Calculated properties

compound; symmetry; case; theory; remark; result; expt.
VZr₂S₃Se₃; P3m1; -; PBEsol; -; total magnetic moment per atom 0.12 Bohr magnetons per atom; -
Ga2AlBP4; R3m; on the lattice of Ga2AlBAs4; r²SCAN0+SOC; -; calculated smallest direct gap 2.177 eV; -
Ta3Co2Cu; P-3m1; -; PBEsol+DMFT; -; calculated band-gap energy 0.00 eV; -
La₂AgCuSi₂; P6̄m2; -; PBEsol; -; "elastic tensor component C33 97.43 GPa; elastic tensor component C44 47.83 GPa; direction-averaged ω_p 2.327 eV; free-carrier plasma energy in the ab plane 2.781 eV; directionally averaged resistivity–mean free path product 41.12 10⁻¹⁶ Ω m²; resistivity–mean free path product in the basal plane 30.01 10⁻¹⁶ Ω m²"; -
CsBr₂; C2/m; -; PBEsol; -; "cell parameter a 6.882 Å; lattice constant b 6.881 Å; c lattice constant 11.42 Å; ρ_calc 3.769 g cm⁻³; average nearest-neighbour interatomic distance 2.978 Å; angle β between the conventional lattice vectors a and c 107.5 °"; -
VMn2; I4/mmm; -; PBEsol; -; average volume per atom 11.1 Å^3/atom; -
ordered Ga₀.₂₅Al₀.₇₅P₀.₇₅As₀.₂₅; Pmm2; -; HSE06; -; calculated smallest direct gap 2.238 eV; -
ScGa2Cu3O6; C2/m; -; PET-MAD-S 1.6 (machine-learned potential); -; average volume per atom 11.5 Å^3/atom; -
GaAl₂N₂Sb; P2₁; -; r2SCAN; -; average volume per atom 14.9 Å^3/atom; -
SiS2; P3221; -; HSE06; -; calculated band-gap energy 3.55 eV; -
Rh₃In; Pm3̄m; lattice parameters set to Pt₃In values; PBEsol; -; electron-phonon resistivity at 300 K 38.2 μΩ-cm; -
Pd2In; R3m; -; PET-OMAD-S (machine-learned potential); without LO-TO splitting; maximum zone-center phonon frequency (no LO-TO splitting) 210 cm^-1; -
PtPdAg₄; Pmmm; -; SevenNet-0 (machine-learned potential); -; bulk modulus K 114 GPa; -
YCoSi; P4/nmm; -; r²SCAN+rVV10; -; average volume per atom 17.2 Å^3/atom; -
CuHfO₃; R3c; -; r2SCAN; -; calculated band-gap energy 0.00 eV; -
CsSnFBr₂; P2₁/m; -; HSE06; without LO-TO splitting; maximum zone-center phonon frequency (no LO-TO splitting) 449 cm^-1; -
Mo₆B₃C; Amm2; biaxially strained by -1% in the (001) plane; r2SCAN; -; "cell parameter a 3.101 Å; lattice constant b 8.344 Å; c lattice constant 8.634 Å; ρ_calc 9.219 g cm⁻³; average nearest-neighbour interatomic distance 2.222 Å; shortest bond length from C to its first coordination sphere 2.172 Å"; -
BaCu2SiS4; I-42m; -; MACE-MPA-0 (machine-learned potential); -; lowest zone-center optical phonon frequency (negative if imaginary) 43.38 cm^-1; -
VSn; R3̄m; -; r2SCAN; -; "resistivity–mean free path product in the basal plane 10.93 10⁻¹⁶ Ω m²; product of resistivity and electron mean free path along the c direction 8.586 10⁻¹⁶ Ω m²; ΔE (vs. P6/mmm phase) 421.5 meV per atom"; -
CaAg2Au3; R3m; -; PBEsol; -; average volume per atom 19.2 Å^3/atom; -
ordered In₀.₅Ga₀.₅As; Cm; -; SG4; -; average volume per atom 25.3 Å^3/atom; -
ZrPtGa; P6₃/mmc; -; r2SCAN; without LO-TO splitting; maximum zone-center phonon frequency (no LO-TO splitting) 257 cm^-1; -
Fe2Co3Ge; P-3m1; -; rev-vdW-DF2; doubtful: it includes the strain energy of another functional's geometry; ΔE_f -0.10 eV/atom; -
MgYPtGe₂; I4̄m2; -; PBEsol; -; bulk modulus K 107 GPa; -
Rb₂PdH₆; Fm3̄m; uniaxial strain ε = +1.6% along [110]; PET-OMat-S+D3(BJ) (machine-learned potential); -; "strain energy per atom 0.251 meV per atom; tension-positive uniaxial stress 0.303 GPa"; -
TaW₄Mo; Pm; -; r2SCAN; -; "density of states N(E) averaged over approximately E_F ± 0.4 eV 0.397 states/eV per atom; max. Γ phonon freq. (computed cell) 262.9 cm^-1"; -
MgZnPoTe; Cc; -; HSE06; -; calculated band-gap energy 1.87 eV; -
ZrAuZn4; P6/mmm; -; r2SCAN; -; density of states N(E) averaged over approximately E_F ± 0.2 eV 0.381 states/eV per atom; -
monoclinic HfO₂; -; at 6 gigapascals; PET-OMAD-S (machine-learned potential); -; "G_H 116.7 GPa; E_VRH 293.2 GPa; ν_H 0.256; longitudinal wave velocity of the polycrystalline aggregate 5.772 km/s; S-wave velocity of the polycrystalline material 3.304 km/s; θ_D from the mean sound velocity 492.9 K"; "HfO2 (P21/c) at ambient pressure: shear modulus 109.2 GPa (powder, sonic resonance at room temperature), Debye temperature 484 K (polycrystal, from elastic constants, from sonic-resonance elastic moduli); HfO2 (monoclinic, P21/c) at ambient pressure: Young's modulus 246 GPa (ceramic, 298 K); HfO2 (phase not stated) at ambient pressure: Poisson's ratio 0.2"
K₂ZnPbO₄; P2/m; -; PBEsol; -; "hole effective mass (harmonic mean over directions) 1.335 m₀; G_H 38.73 GPa; E_VRH 101.5 GPa; ν_H 0.310; longitudinal wave velocity of the polycrystalline aggregate 4.809 km/s"; -
WB₂; R3̄m; -; WC; -; density of states N(E) averaged over approximately E_F ± 0.2 eV 0.298 states/eV per atom; -
WMo2; P-1; -; r2SCAN; -; lowest zone-center optical phonon frequency (negative if imaginary) 123.4 cm^-1; -